Compound	Symmetry	System	Method	Remark	Result	experiment
ScB₄N₅	Imm2	-	GGA-PBEsol	without LO-TO splitting	highest-frequency Γ mode without LO–TO splitting 1129 1/cm	-
Nb₄Ru₅Cu	C2/m	-	PET-MAD-S 1.6 (machine-learned potential)	without LO-TO splitting	highest-frequency Γ mode without LO–TO splitting 239 1/cm	-
ScPt₅Sb	P4/mmm	-	LDA	doubtful: it includes the strain energy of another functional's geometry	formation energy from the elements -0.69 eV atom⁻¹	-
LaAgSeSO₈	P3m1	-	r²SCAN	doubtful	direction-averaged hole mass m_h (harmonic mean) 4.968 m0	-
HgZn₅S₅Se	P3m1	-2.4% strain applied along the [0001] axis	AM05	-	photon energy at which the absorption coefficient reaches 10 μm⁻¹ 3.024 eV; reflectance at 589 nm 22.84 %; refractive index at 589 nm 2.814; extinction coefficient κ (λ = 589 nm) 0.202; refractive index at 193 nm 2.461; extinction coefficient κ (λ = 193 nm) 1.812	-
Nb2AlN	P63/mmc	-	HSE	-	calculated band gap E_g 0.00 eV	-
Ni4Cu3Ag2	Imm2	-	mBEEF	-	calculated band gap E_g 0.00 eV	-
La₃Cu₂Zn₄	C2/m	+3.6% [100]/[010] shear strain	HSE	-	calculated band gap E_g 0.00 eV	-
Ta3SiC	Cmcm	-	GGA-PBEsol	-	density of states within about 0.2 eV of the Fermi energy 0.415 states/eV per atom; G_VRH 133.0 GPa; Hill-averaged Young's modulus 340.0 GPa; ν_VRH 0.278; aggregate compressional wave velocity V_P 5.591 km/s; speed of sound (shear waves, polycrystal) 3.100 km/s	-
Cs₂UO₂Cl₄	C2/m	-	r2SCAN+D4	without LO-TO splitting	highest-frequency Γ mode without LO–TO splitting 910 1/cm	highest zone-centre phonon 922 cm⁻¹ (infrared spectroscopy)
BaZrIrAl	F-43m	-	LDA	without LO-TO splitting	highest-frequency Γ mode without LO–TO splitting 241 1/cm	-
Zr₄CrFe₃	P4/mmm	-	PBEsol+DMFT	-	calculated band gap E_g 0.00 eV	-
Bi4S3	R-3m	on the lattice of Sb4S3	LDA	-	density of states within about 0.4 eV of the Fermi energy 0.200 states/eV per atom	-
ScPt₃Ge	P4mm	-	GGA-PBEsol	-	wavenumber of the lowest-lying optical phonon at the Brillouin zone centre (negative if imaginary) 96.99 1/cm	-
ZnNi₅	P6̄2m	-	HSE	-	net spin moment 0.54 Bohr magnetons per atom	-
BaSrAl₄O₈	P3̄1m	-	SevenNet-l3i5 (machine-learned potential)	-	G_VRH 46.58 GPa; Hill-averaged Young's modulus 119.7 GPa; elastic constant C11 180.2 GPa; elastic constant C12 86.30 GPa; elastic constant C13 45.57 GPa; elastic constant C33 136.8 GPa	-
ordered Sc₀.₈In₀.₂N	I4/m	-	r²SCAN	-	D_calc 5.168 g/cc; nearest-neighbor distance averaged over all atoms 2.215 angstrom; a-axis length 7.188 angstrom; c-axis lattice parameter 4.536 angstrom; average distance from the In site to its 6 nearest neighbors 2.319 angstrom	-
GeO	Pmma	-	r2SCAN+rVV10	-	density of states within about 0.2 eV of the Fermi energy 0.027 states/eV per atom	-
PtPd₃Ge₄	Pm	-	GGA-PBEsol	-	volume 15.9 Å³ per atom	-
Na2AgAuTe2	P-6m2	-	PET-OMat-S (machine-learned potential)	-	elastic constant C44 4.97 GPa; ν_VRH 0.328; aggregate compressional wave velocity V_P 2.682 km/s; speed of sound (shear waves, polycrystal) 1.358 km/s; Debye temperature from elastic constants 150.0 K	-
Ga₃Al₂AsNP₃	C222₁	ε_biax = +1% in the (001) plane	GGA-PBEsol	-	strain energy 1.586 meV atom⁻¹; ⟨σ_∥⟩ (tension positive) 1.386 GPa	-
KGe₆	Cmcm	-	r²SCAN	-	density of states within about 0.4 eV of the Fermi energy 0.292 states/eV per atom	-
LaCdIn₂Al₄	P4/mmm	-	mBEEF	-	density of states within about 0.2 eV of the Fermi energy 0.325 states/eV per atom	-
C₄H₇BrClNS₂	Cc	under an applied pressure of 0.5 GPa	HSE06+D3	-	a-axis length 14.76 angstrom; b-axis length 5.570 angstrom; c-axis lattice parameter 12.00 angstrom; D_calc 2.020 g/cc; nearest-neighbor distance averaged over all atoms 1.362 angstrom; shortest H–neighbor distance in the first coordination shell 1.086 angstrom	-
RuPt	P4/mmm	+3.38% [001]/[100] shear strain	LDA (VWN)	-	density of states within about 0.2 eV of the Fermi energy 1.393 states/eV per atom; average Fermi velocity 4.667 10⁵ m/s	-
YInCu₂Te₄	P2/m	-	r²SCAN	-	a-axis length 7.087 angstrom; b-axis length 4.312 angstrom; c-axis lattice parameter 7.409 angstrom; D_calc 6.196 g/cc; nearest-neighbor distance averaged over all atoms 2.684 angstrom; conventional unit cell angle β 95.32 degrees	-
LiAgAl₂Se₄	I4̄	-	GGA-PBEsol	-	G_VRH 17.88 GPa; Hill-averaged Young's modulus 47.79 GPa; elastic constant C11 65.71 GPa; elastic constant C12 38.80 GPa; elastic constant C13 42.19 GPa	-
Ni₄In	Imma	-	r2SCAN+rVV10	-	formation energy from the elements 0.00 eV atom⁻¹	-
BaCa₄Bi₂O₂	Pmm2	-	r²SCAN	-	D_calc 5.208 g/cc; nearest-neighbor distance averaged over all atoms 2.610 angstrom; a-axis length 4.856 angstrom; b-axis length 5.024 angstrom; c-axis lattice parameter 9.770 angstrom; average distance from the Ba site to its 2 nearest neighbors 2.564 angstrom	-
SmCo₃B₂	P6/mmm	-3.6% strain applied along the [0001] axis	GGA-PBEsol	-	avg. transverse strain ε_T 1.651 %	-
ScSiO	R-3m	-	PBE0-1/3	-	calculated lowest direct band-gap energy E_dir 2.503 eV; optical transition energy (median) 5.450 eV	-
Ga₂CrTeO₈	Cmmm	under biaxial strain of +2.4% in the (001) plane, other dimensions fixed	LAK	-	net spin moment 0.17 Bohr magnetons per atom	-